Calculated properties

[HSE06] V2B3 (vanadium boride) (Cmcm, orthorhombic): density of states within about 0.4 eV of the Fermi level = 0.300 states/eV per atom
[PBEsol] L21 FeCo2Al: density of states within about 0.4 eV of the Fermi level = 0.480 states/eV per atom, spin polarisation near the Fermi level = -10.49 %, largest spin moment on one atom = 2.683 μB [expt.: CoFe0.5Al0.5 (Pm-3m): ordered moment 2.68 μB (film, 10 nm, for Fe, 300 K, XMCD sum rules)]
[N12] Nb3Te (niobium telluride) (Pm-3n, cubic): density of states within about 0.4 eV of the Fermi level = 0.515 states/eV per atom
[PBEsol] NiIn2 intermetallic (I4/mcm, tetragonal): density of states within about 0.4 eV of the Fermi level = 0.475 states/eV per atom
[BEEF-vdW] Zr4Pt4SiGe3 (Pm, monoclinic): density of states within about 0.4 eV of the Fermi level = 0.300 states/eV per atom
[SG4] Cu6SiGe (Pmm2, orthorhombic), 1/1 SL: density of states within about 0.4 eV of the Fermi level = 0.269 states/eV per atom
[r²SCAN+SOC] Ta2Ti2WRu3 intermetallic (P4/mmm, tetragonal), 4/4 SL: density of states within about 0.4 eV of the Fermi level = 0.595 states/eV per atom
[HSE06] MgY3C (Pm-3m): density of states within about 0.4 eV of the Fermi level = 0.699 states/eV per atom
[PBEsol] Cu2AuGaSe2S2 (P-42m), 2 + 2 superlattice: density of states within about 0.4 eV of the Fermi level = 0.554 states/eV per atom
[r2SCAN] SrAuSi (strontium gold silicide) (P-6m2, hexagonal): density of states within about 0.4 eV of the Fermi level = 0.498 states/eV per atom
[r²SCAN+SOC] V2IrRh intermetallic (Cmmm, orthorhombic), 1/1 SL: density of states within about 0.4 eV of the Fermi level = 0.686 states/eV per atom
[BEEF-vdW] Ru2Al3 intermetallic (I4/mmm, tetragonal): density of states within about 0.4 eV of the Fermi level = 0.339 states/eV per atom
[BEEF-vdW] Zn2SiGeP4 (Pm, monoclinic), 1/1 SL: density of states within about 0.4 eV of the Fermi level = 0.133 states/eV per atom
[HSEsol] MgLa2CN (Cmmm), 1 + 1 superlattice: density of states within about 0.4 eV of the Fermi level = 0.341 states/eV per atom
[LDA] Hf4ZrTiN2 (hafnium zirconium titanium nitride) (Cmmm, orthorhombic), 2/2 SL: density of states within about 0.4 eV of the Fermi level = 0.582 states/eV per atom
[PBEsol] MgLa2CoCd intermetallic (P4/mmm, tetragonal): density of states within about 0.4 eV of the Fermi level = 0.836 states/eV per atom
[r2SCAN] Ti2CuAl2 intermetallic (I4mm, tetragonal): density of states within about 0.4 eV of the Fermi level = 0.645 states/eV per atom
[v2-sregTM] PtCu3 (I4/mmm): density of states within about 0.4 eV of the Fermi level = 0.318 states/eV per atom
[r2SCAN] Mo3Cd intermetallic (Pm-3n, cubic) (remark: doubtful: the average over energy may be far from the value at the Fermi level itself, and can even change the other way): density of states within about 0.4 eV of the Fermi level = 0.610 states/eV per atom
[HSE06] TaNbPd intermetallic (P4/mbm, tetragonal), 1/1 SL: density of states within about 0.4 eV of the Fermi level = 0.686 states/eV per atom
[HLE17] Ti2TaVN2 (titanium tantalum vanadium nitride) (P4mm, tetragonal): density of states within about 0.4 eV of the Fermi level = 0.587 states/eV per atom
[r²SCAN-L] HfTiAg2 (Pmm2), 3 + 3 superlattice: density of states within about 0.4 eV of the Fermi level = 0.589 states/eV per atom
[mBEEF] Sc2Ni8ZnAu (P-4m2), 1 + 1 superlattice: density of states within about 0.4 eV of the Fermi level = 0.744 states/eV per atom
[PBEsol+SOC] Ni6MnBi intermetallic (Fm-3m, cubic), 1/1 SL: density of states within about 0.4 eV of the Fermi level = 0.942 states/eV per atom, largest spin moment on one atom = 3.414 μB, largest orbital moment on one atom, in size = 0.019 μB
[TM] TiPdNiAl (F-43m): density of states within about 0.4 eV of the Fermi level = 0.766 states/eV per atom
[PBEsol] NbSnAs (niobium tin arsenide) (P4/nmm, tetragonal): density of states within about 0.4 eV of the Fermi level = 0.346 states/eV per atom
[rMS-RPBEl] Ti2CdAu intermetallic (P21/m, monoclinic), 4/4 SL: density of states within about 0.4 eV of the Fermi level = 0.688 states/eV per atom
[LDA] Mg2Ag3Hg intermetallic (P-3m1, trigonal): density of states within about 0.4 eV of the Fermi level = 0.263 states/eV per atom
[LDA] Co8N (cobalt nitride) (Fm-3m, cubic): density of states within about 0.4 eV of the Fermi level = 1.086 states/eV per atom, spin polarisation near the Fermi level = -50.34 %, largest spin moment on one atom = 1.801 μB
[r2SCAN] ErIrSi3 (erbium iridium silicide) (I4mm, tetragonal): density of states within about 0.4 eV of the Fermi level = 0.740 states/eV per atom, spin polarisation near the Fermi level = -66.17 %, largest spin moment on one atom = 2.566 μB
[vdW-DF-cx] Nb6GaPt intermetallic (Pm-3, cubic): density of states within about 0.4 eV of the Fermi level = 1.179 states/eV per atom
[HSE06] MnVRh2 intermetallic (P4/mmm, tetragonal), 3/3 SL (remark: not the ground state): density of states within about 0.4 eV of the Fermi level = 0.543 states/eV per atom, spin polarisation near the Fermi level = 15.06 %, largest spin moment on one atom = 4.186 μB